First-principles data

MACE-MPA-0 (machine-learned potential) gives a boron substitutional on silicon (site 6 of 7) in ordered Ge0.125Si0.875 (space group R3m, rhombohedral) (1 out of 28) a substitutional energy of 0.92 eV.
PBE+rVV10L gives a freestanding sheet of ordered GaTe0.5Se0.5 (space group R3m, rhombohedral) (3 ML) (remark: doubtful) an ionization potential of 4.48 eV.
PBE0@PBE predicts that ordered MgGa0.5Al1.5O4 (space group C2/m, monoclinic) has a calculated widest DOS gap near the Fermi level EF of 6.273 eV and a calculated HOMO-LUMO gap of 6.273 eV.
DFT (PBEsol) gives Y3Ti5CdSi6 (space group P31m) a magnetic moment of 0.26 Bohr magnetons per atom.
DFT (r2SCAN) predicts that a neutral silicon antisite on the germanium site in GeSi3C3Sn (space group Cm, monoclinic) (supercell of 32 atoms) has an average outward displacement of the defect's nearest neighbors of -0.020 Å and a max. displacement of host atoms of 0.025 Å.
DFT (LDA) predicts that the neutral titanium vacancy (site 3 of 4) in Ti8N5 (space group P-4m2, tetragonal) (26-atom supercell, Ti-rich conditions) (remark: doubtful: it includes the strain energy of another functional's geometry) has a formation energy of 5.19 eV.
DFT (PBEsol) gives a bismuth substitutional on magnesium in MgHf2N3I (space group P4/mmm, tetragonal) (1 out of 4) a near-Fermi-level density of states (DOS, window half-width ≈ 0.4 eV) of 0.253 states/eV per atom.
DFT (LDA) predicts that the orthorhombic TiNiSi (001) surface (space group Pnma, orthorhombic) (3.5 Å thick film) has an E_vac − EF of 3.97 eV.
DFT (PBE) predicts that Cd2HfGeO6 (space group R3) has an E_f of -1.95 eV/atom.
In experiments on Mg0.25Zn0.75O (alloy, wurtzite, P63mc), the band gap is 3.8 eV (film, 300 K, optical absorption). HSEsol gives the ordered Mg0.25Zn0.75O (11-20) surface (space group R3m, rhombohedral) (4.8 Å thick film) a calculated bandgap of 3.39 eV.
DFT (PBE) predicts that the (100) surface of HfO2 (space group C2/m) (12.6 Å film) has an ionization potential of 5.65 eV.
DFT (PBEsol) predicts that NiAl (space group R-3m, rhombohedral) has a near-Fermi-level density of states (DOS, window half-width ≈ 0.4 eV) of 0.423 states/eV per atom, an isotropically averaged Drude plasma energy of 7.290 eV, a bare in-plane plasma frequency ωp,ab of 7.305 eV, an unscreened plasma frequency along c of 7.261 eV, a directionally averaged resistivity–mean free path product of 7.221 10⁻¹⁶ Ω m² and a basal-plane resistivity scaling figure of merit (ρ0λ) of 7.196 10⁻¹⁶ Ω m².